Calculated properties

SbNi₂AlO₆ (R3, #146) by DFT (LDA) -> computed E_gap 0.57 eV
tungsten titanium rhenium sulfide WTi₂ReS₈ (P3m1, #156) by PBE+D3(BJ) -> enthalpy of formation -0.98 eV/atom
Hg₃S₂Se (Imm2, #44) by r2SCAN+D3(BJ) -> cell volume per atom 26.7 Å3/atom
ordered Sn₀.₄Si₀.₆ (Imm2, #44), biaxially strained by +0.5% in the (100) plane by DFT (LDA) -> cell volume per atom 25.2 Å3/atom
BiSb3Se2Te4, sheet by hybrid DFT (HSE06) -> computed Eg^dir 1.329 eV
TaMo₃SeTe₇ (P3m1, #156) by rev-vdW-DF2 -> mass density 7.965 g/cm³, mean distance to the closest neighbouring atom 2.720 angstrom, unit-cell edge length a 3.541 angstrom, c lattice constant 27.66 angstrom, ⟨dNN⟩ (Ta site, 6-fold coordination) 2.781 angstrom
TaWMoRu (F-43m), +1% biaxial strain in the (001) plane by DFT (PBE) -> computed E_gap 0.00 eV
TeI₂ (P4₂/mnm, #136), pressure: 1 GPa by HSE06@PBE -> computed E_gap 0.73 eV
yttrium lanthanum chloride YLaCl₆ (P-6, #174), biaxially strained by +1% in the (0001) plane by DFT (PBE) -> energy relative to the unstrained structure 0.492 meV/atom, direction-averaged in-plane stress σip (positive for tension) 0.296 GPa
ferroelectric LiTaO₃ by HSEsol -> computed E_gap 5.30 eV; vs experiment: band gap = 4.8 eV (powder, UV-vis diffuse reflectance)
calcium osmium oxide Ca₂OsO₄ (Cmce, #64) by MACE-MPA-0 (machine-learned potential) -> cell volume per atom 12.8 Å3/atom
BaPbHf2O6 (Pmm2) by DFT (PBE) -> cell volume per atom 14.7 Å3/atom